r2SCAN gives CoNiGaAs in Pmn21 a heat of formation of -0.2 eV atom⁻¹.
r2SCAN gives Nd2Pd2Pb intermetallic in P4/mbm a heat of formation of -0.9 eV atom⁻¹.
r2SCAN+U+rVV10 gives CrBiGeO5 in P2_12_12_1 a heat of formation of -1.9 eV atom⁻¹.
r2SCAN gives Co5Ni6Al intermetallic in Pmmm a heat of formation of -0.1 eV atom⁻¹.
vdW-DF3-opt2 predicts that Bi2OS2 in P4/nmm has a heat of formation of -0.8 eV atom⁻¹.
r2SCAN+rVV10 predicts that TiP2 (titanium diphosphide) in P4/nmm has a heat of formation of -0.9 eV atom⁻¹.
r2SCAN gives lanthanum yttrium chromium oxide (LaYCrO6) in P2/c a heat of formation of -3.0 eV atom⁻¹.
r2SCAN predicts that PON (phosphorus oxynitride) in Pnma has a heat of formation of -1.0 eV atom⁻¹. Measurements on PON (alloy, I-42d) find a formation enthalpy of -371.7 kJ/mol, or -1.284 eV/atom (298 K, high-temperature solution calorimetry in sodium molybdate melt).
r2SCAN+U predicts that NiCrO4 in Cmcm has a heat of formation of -1.6 eV atom⁻¹.
r2SCAN+rVV10 predicts that AlNi4PSe4 in P4/n has a heat of formation of -0.4 eV atom⁻¹.
r2SCAN predicts that neodymium cobalt boride (Nd3Co11B4) in P6/mmm has a heat of formation of -0.2 eV atom⁻¹.
r2SCAN+rVV10 predicts that Mo2Sb3P2 in P4/mmm has a heat of formation of -0.1 eV atom⁻¹.
r2SCAN+U predicts that rubidium cobalt titanium fluoride (RbCo5Ti5F36) in P-1 has a heat of formation of -2.9 eV atom⁻¹.
r2SCAN predicts that Al2KSbO6 in P1 has a heat of formation of -2.5 eV atom⁻¹.
r2SCAN gives SrSnO in P3m1 a heat of formation of -1.7 eV atom⁻¹.
r2SCAN gives lanthanum nickel boride (LaNiB) in Pnma a heat of formation of -0.4 eV atom⁻¹.
r2SCAN predicts that platinum silicide (Pt9Si) in P4/m has a heat of formation of -0.1 eV atom⁻¹.
r2SCAN+rVV10 gives silver zinc platinum sulfide (Ag2ZnPtS4) in C2/m a heat of formation of -0.4 eV atom⁻¹.
r2SCAN gives ruthenium boride (Ru4B5) in P6_3/mmc a heat of formation of -0.4 eV atom⁻¹.
r2SCAN predicts that Tc4Os3Al in C2/m has a heat of formation of -0.2 eV atom⁻¹.
r2SCAN gives palladium telluride (Pd5Te) in C2/m a heat of formation of -0.2 eV atom⁻¹.
r2SCAN gives MgIn2Ga intermetallic in Cmc2_1 a heat of formation of 0.0 eV atom⁻¹.
r2SCAN+rVV10 gives scandium chromium arsenide (ScCr2As2) in P-3m1 a heat of formation of -0.8 eV atom⁻¹.
r2SCAN gives W3Nb6Sr3NaTe3O36 in P-3m1 a heat of formation of -2.3 eV atom⁻¹.